First-principles data

PET-MAD-S 1.6 (machine-learned potential) run on Sr3Bi2O8 (strontium bismuth oxide) (space group R-3m) finished: elastic stiffness c11 = 102.2 GPa, elastic stiffness c12 = 45.94 GPa, elastic stiffness c13 = 64.70 GPa, elastic stiffness c33 = 205.5 GPa, elastic stiffness c44 = -163.6 GPa
LDA run on D022 Al3Ti finished: electronic DOS in a window of about ±0.2 eV centered on the Fermi energy = 0.422 states/eV per atom, average Fermi velocity = 4.675 10⁵ m/s
PET-OMat-S (machine-learned potential) run on Sr2AgAuSb2 (space group P-6m2) finished: bulk modulus B = 45 GPa
HSE03 run on WTeSe, freestanding sheet, under an in-plane biaxial strain of +0.75% finished: computed smallest valence-to-conduction band gap at the same k-point = 1.700 eV
HSE06 run on MnBi2Te4 (manganese bismuth telluride), freestanding sheet, under an in-plane biaxial strain of -0.8% finished: maximum local spin moment = 4.423 μ_B
PBEsol run on beta-ZnNi (space group Pm-3m) finished: volume = 11 Å³ per atom [lab value: volume = 12.30 Å³/atom (diffraction)]
PBEsol run on Hf3ZrO8 (hafnium zirconium oxide) (space group I-42m), +3% uniaxial strain parallel to [001] finished: computed bandgap energy = 4.4 eV
PET-OMat-S (machine-learned potential) run on MgCdZn2O4 (space group Pm), +3% biaxial strain in the (100) plane finished: volume = 14 Å³ per atom